Calculated properties

Formula  Space group  System  Theory  Theoretical smallest direct gap [eV]  experiment
zinc-blende GaP  F-43m  +0.75% biaxial strain in the (001) plane  PBEsol0  3.350  unstrained GaP (F-43m): smallest direct gap = 2.76 eV (E0 transition)
cubic BAs  F-43m  +3.6% uniaxial strain along [111], other dimensions held  HSE06@PBE  3.427  unstrained BAs (F-43m): smallest direct gap = 4.12 eV (298 K, ellipsometry)
wurtzite boron phosphide  -  +2.4% (11-20) biaxial strain, out-of-plane dimension fixed  PBE0@PBE  4.001  BP (F-43m): smallest direct gap = 4.25 eV (film, photo- and electroreflectance)
RbI  Pm-3m  on the lattice of CsI  GW (G0W0@PBE)  5.291  unstrained RbI (rocksalt, Fm-3m): band gap = 6.1 eV
calcite-type ScBO3  R-3c  at 4.5 GPa  HSE06  6.485  -
alpha-rhombohedral boron  -  -2.4% (10-10) biaxial strain, out-of-plane dimension fixed  HSE06@PBE  2.184  B (amorphous): smallest direct gap = 2.08 eV (298 K, onset of direct absorption, tentative assignment, 0.37 um film, optical absorption)
ordered In0.5Al0.5P0.5As0.5  P3m1, #156  +1.5% (0001) biaxial strain, out-of-plane dimension fixed  PBE+D3(BJ)  1.037  -
hexagonal lithium peroxide  -  +3% (11-20) biaxial strain, out-of-plane dimension fixed  GW (G0W0@PBE)  5.125  unstrained LiO (P63/mmc): optical gap = 3.0 eV (powder, 295 K, UV/Vis diffuse reflectance)